First-principles data

- CoNiCu2 (R-3m): GGA-PBEsol volume 10.8 A^3/atom
- hexagonal PtAu (P-6m2): PET-OMAD-S (machine-learned potential) volume 16.0 A^3/atom
- monoclinic HfVS4 (C2/m), ferromagnetic: PBE+D3(BJ) volume 19.0 A^3/atom
- trigonal Ti5NbC3N3 (P3m1): GGA-PBE volume 10.1 A^3/atom
- trigonal InAlN2 (P3m1): PET-OMat-S (machine-learned potential) volume 13.3 A^3/atom
- CoPd3GeSi3 (Pm): GGA-PBEsol volume 14.0 A^3/atom
- spinel Sn3N4 (Fd-3m), pressurized to 12 GPa: r²SCAN volume 12.5 A^3/atom
- ReSSe (P-3m1): PBE+D3(BJ) volume 17.9 A^3/atom
- tetragonal PbLaV2O5 (P4/mmm): CHGNet 0.3.0 (machine-learned potential) volume 14.1 A^3/atom
- ZrGeSi4N8 (Pm): PET-MAD-S 1.6 (machine-learned potential) volume 11.8 A^3/atom
- stishovite (SiO2), pressurized to 9 GPa: rigid-ion Morse (force field) volume 8.1 A^3/atom [observed: SiO2 (P42/mnm) at ambient pressure: volume 7.76 Å³/atom (diffraction)]
- rhombohedral GaAlN2 (R-3m): GGA-PBEsol volume 8.9 A^3/atom
- SrPbZr2O6 (Pmm2), -2.4% uniaxial strain along [010]: GGA-PBE volume 14.7 A^3/atom
- CSi3 (P-4m2): GFN1-xTB (tight binding) volume 16.0 A^3/atom
- L10 TiGa (P4/mmm), (001) in-plane biaxial strain of -1.2%: r²SCAN volume 15.3 A^3/atom
- 3R-MoSe2 (R3m), (0001) in-plane biaxial strain of -1.5%: GFN1-xTB (tight binding) (remark: doubtful: it relaxed to a cell whose proportions differ from the given one's by over 8%) volume 19.7 A^3/atom
- rhombohedral Mn2Te3 (R-3c), (0001) in-plane biaxial strain of -0.8%: GGA-PBEsol (remark: doubtful) volume 21.8 A^3/atom
- orthorhombic Al3PAs2 (Imm2): PET-OMat-S (machine-learned potential) volume 22.6 A^3/atom
- monoclinic FeCo2 (C2/m): MEAM (force field) volume 11.4 A^3/atom
- rhombohedral FeNi2ReO6 (R3): PBE+U volume 10.6 A^3/atom
- orthorhombic NbAlB4 (Pmmm): GGA-PBE volume 8.9 A^3/atom
- EuAgAs (P63/mmc): r²SCAN (remark: doubtful: the cell isn't fully relaxed) volume 23.5 A^3/atom [observed: volume 23.86 Å³/atom (diffraction)]
- Mg5STe4 (R3m): DFT-LDA volume 30.6 A^3/atom
- monoclinic W3MoGe2Si6 (C2/m), (100) in-plane biaxial strain of -1%: r²SCAN volume 13.6 A^3/atom
- SrMgHfTiO6 (F-43m): GGA-PBEsol volume 12.5 A^3/atom
- NaCl-type InAs: r²SCAN volume 22.9 A^3/atom [observed: InAs (F-43m): volume 27.79 Å³/atom (diffraction)]
- Ca6BiSbN2 (Fm-3m): PET-OMat-S (machine-learned potential) volume 23.5 A^3/atom
- monoclinic MgGeO3 (C2/m), (001) in-plane biaxial strain of +2%: rigid-ion Morse (force field) volume 11.4 A^3/atom [observed: unstrained MgGeO3 (C2/c): volume 10.88 Å³/atom (293 K, diffraction)]
- cubic GeZrO3 (Pm-3m): DFT-LDA volume 13.4 A^3/atom
- 1T-PtSe2: DFT-LDA volume 19.2 A^3/atom [observed: volume 20.18 Å³/atom (diffraction)]
- tetragonal BaMgPCl (P4/nmm): GGA-PBEsol volume 27.0 A^3/atom
- tetragonal LaTiO2Se (P4/mmm): GGA-PBE volume 16.6 A^3/atom